MgH2P2O6·4H2O (P-1): theory against experiment

### Volume
| source | value | notes |
|---|---|---|
| r2SCAN+rVV10 | 9.04 Å³/atom | calculated |
| experiment | 9.35 Å³/atom | 223 K, diffraction |